Calculated properties

Within r2SCAN, C1 Mg1 N2 [P6_3/mmc, #194] (+0.75% shear strain between [1-100] and [11-20]) (remark: doubtful) is found to have a c-axis phonon thermal conductivity κph at room temperature of 20.94 W/mK.
Within r2SCAN, chalcopyrite AgInSe2 [I-42d] (+1% biaxial strain in the (110) plane) is found to have an average volume per atom of 28 Å^3/atom. As measured, unstrained AgInSe2 (I-42d) has a volume of 27.00 Å³/atom (diffraction).
Within PET-OMat-S+D3(BJ) (machine-learned potential), ordered Rb0.5K0.5LiSe [P4mm, #99] (remark: without LO-TO splitting) is found to have a maximum zone-center phonon frequency (no LO-TO splitting) of 367 1/cm.
Au1 O3 Sc1 [Cmmm, #65] was studied in PBEsol, where its average volume per atom equals 13 Å^3/atom.
Within r2SCAN, Au2 Ir1 Ru1 [I-4m2, #119] (remark: without LO-TO splitting) is found to have a maximum zone-center phonon frequency (no LO-TO splitting) of 189 1/cm.
Within PBEsol, ordered Zr0.5Ti0.5Ni3 [Cmmm, #65] is found to have a K0 of 199 GPa.
orthorhombic SiS2 [Ibam, #72] (+1.5% uniaxial strain along [100]) was studied in HSE06+D3, where its frequency of the lowest Γ-point optical mode (negative values denote imaginary frequencies) equals 59.01 1/cm.
Within PBEsol, Ca1 Rh2 Y1 [P4/mmm, #123] (remark: doubtful) is found to have an electronic density of states near the Fermi level (within about 0.2 eV) of 0.414 states/eV per atom and a Fermi velocity averaged over the Fermi surface of 6.122 10⁵ m/s.
cubic GaSb (+1.5% biaxial strain in the (110) plane) was studied in PET-OMat-S+D3(BJ) (machine-learned potential), where its strain energy per atom equals 4.396 meV atom⁻¹ and its mean in-plane stress σ∥ (positive = tensile) equals 1.580 GPa.
Cd4Hg3S6Se [R3m] (at 1 GPa) was studied in HISS+SOC, where its average volume per atom equals 25 Å^3/atom.
Al9 Mo2 Nb1 [Fmmm, #69] was studied in SCAN, where its average volume per atom equals 15 Å^3/atom.
N2 Sc3 [P-3m1, #164] was studied in r2SCAN, where its unit-cell edge length a equals 3.211 angstrom, its c equals 7.921 angstrom, its density ρ equals 3.824 g/cc, its mean nearest-neighbour (NN) spacing equals 2.198 angstrom, its minimum first-shell coordination distance d_min of Sc equals 2.176 angstrom and its maximum first-shell Sc–neighbour separation r_max equals 2.289 angstrom.